Computed values

| formula | space group | theory | result | observed |
|---|---|---|---|---|
| C14H26Cl8Cu2N4O2 | P-1 | r²SCAN+rVV10 | electrons per atom (filled shells, C 2p) 2.7; band centre from the valence band top (filled shells, C 2p) -5.60 eV; electrons per atom (filled shells, O 2p) 5.0; band centre from the valence band top (filled shells, O 2p) -5.37 eV; electrons per atom (filled shells, Cl 3p) 5.6; band centre from the valence band top (filled shells, Cl 3p) -1.68 eV | - |
| Th2Rh5Ge2 | No. 123 | r²SCAN | interband ε2 (0.5 eV) 32; interband ε2 (0.75 eV) 53; interband ε2 (1 eV) 36; interband ε2 (1.25 eV) 44; interband ε2 (1.5 eV) 31; interband ε2 (2 eV) 27 | - |
| SnGe2Br6 | No. 164 | r²SCAN+rVV10 | energy above hull 38 meV/atom; cohesive energy 2.89 eV/atom; density 4.47 g/cm³; formation energy with spin-orbit coupling -0.608 eV/atom | - |
| Ba3Ni2Zn4 | No. 12 | r²SCAN | electrons per atom (filled shells, Ba 5p) 6.0; band centre from the Fermi level (filled shells, Ba 5p) -13.98 eV; electrons per atom (filled shells, Ni 3d) 9.1; band centre from the Fermi level (filled shells, Ni 3d) -1.36 eV; electrons per atom (filled shells, Zn 3d) 10; band centre from the Fermi level (filled shells, Zn 3d) -7.32 eV | - |
| CaMg3Au2 | No. 26 | r²SCAN | field gradient Vzz (Ca) 0.99 ×10²¹ V/m²; field gradient's asymmetry (Ca) 0.17; quadrupole coupling size (Ca) 0.980 MHz; highest NQR line (Ca) 0.209 MHz | - |
| LaZn2Al | Cmcm | r²SCAN | elastic constant (C11) 143 GPa; elastic constant (C12) 33.9 GPa; elastic constant (C13) 53.3 GPa; elastic constant (C22) 158 GPa; elastic constant (C23) 17.8 GPa; elastic constant (C33) 120 GPa | - |
| AuPClF3 | No. 62 | r²SCAN+rVV10 | distance to the next valence band 0.00 eV | - |
| Sr2Pt3Zn4Sn | No. 115 | r²SCAN | permittivity at 633 nm (ε1) -6.5; permittivity at 633 nm (ε2) 20 | - |
| Cu2S (copper(I) sulfide) | No. 62 | r²SCAN | volume 15 Å³ per atom | Cu2S (P43212): volume = 15.02 Å³/atom (diffraction) |
| Y3Ni13B2 | No. 191 | r²SCAN | formation energy -0.4 eV per atom | - |
| In2AlSe4 | I-42m | r²SCAN+rVV10 | resistivity times mean free path along worst axis 52.2 ×10⁻¹⁶ Ω m² | - |
| CeIn3 | No. 221 | r²SCAN | formation energy -0.5 eV per atom | formation enthalpy = -47.88 kcal/mol (AuCu3 type, 298 K, DTA) |